DFT results

Co2LiSn [Fm-3m, #225] by PET-OMat-S (machine-learned potential) => bulk modulus 121 GPa
MnIrCoPb [F-43m, #216], at a pressure of 12 GPa by PBEsol (remark: without LO-TO splitting) => top optical phonon 222 cm-1
chalcopyrite silver gallium selenide, at a pressure of 1.5 GPa by MACE-MPA-0 (machine-learned potential) => lowest optical phonon at the zone centre (negative if imaginary) 21.84 cm⁻¹
LaPbSOCl [Pm, #6] by HSE06 => density 5.401 g/cm³, mean distance to the nearest neighbour 2.558 Å, lattice constant a 7.093 Å, lattice constant b 4.138 Å, lattice constant c 9.262 Å, β of the conventional cell 103.7 °
MoAs2 [C2/m], started as C2 by vdW-DF-C09 (remark: doubtful: it includes the strain energy of another functional's geometry) => energy relative to the C2/m structure -0.01 meV/atom
ordered In2STe1.5Se0.5 [P1, #1], -1% (010) biaxial strain by r2SCAN => volume 32 Å³/atom
WRu2Ni [I4/mmm, #139] by AM05 => energy of formation 0.0 eV/atom
SiSn [Imm2], -4.5% uniaxial strain along [001], other dimensions held by SCAN+rVV10 => energy relative to the unstrained cell 16.53 meV/atom, uniaxial stress, positive in tension -4.251 GPa
AlGa2AsO7 [Cm, #8] by r2SCAN => mean distance from the As site to its 4 nearest neighbours 1.670 Å
Mn3ZnC [Pm-3m, #221], -1.2% (110) biaxial strain by MACE-MPA-0 (machine-learned potential) => energy relative to the unstrained cell 2.967 meV/atom, mean in-plane stress, positive in tension -3.414 GPa
ordered SrBr0.75Cl1.25 [Pm, #6] by PBEsol => lowest optical phonon at the zone centre (negative if imaginary) 29.19 cm⁻¹, mean electronic relative permittivity 3.000, long-wavelength refractive index (mean over directions) 1.732
SrRhNi [Imma, #74] by HSE06 => density of states within about 0.2 eV of the Fermi level 0.506 states/eV per atom
In3Au3AlAs7 [R3m, #160], using the In3Ga3AlAs7 cell parameters by PBEsol => mean distance to the nearest neighbour 2.514 Å, mean distance from the Au site to its 4 nearest neighbours 2.488 Å
Sr2InTaO6 [Fm-3m, #225] by HSE06 => theoretical band gap 6.0 eV; vs lab value: Sr2InTaO6 (P21/c): band gap 3.84 eV (powder, diffuse reflectance)
dinickel boride [I4/mcm, #140], uniaxial strain ε = +2.4% along [001] by HISS => lowest optical phonon at the zone centre (negative if imaginary) 121.0 cm⁻¹
ScIn2Al [I-4m2, #119] by LAK => energy of formation -0.3 eV/atom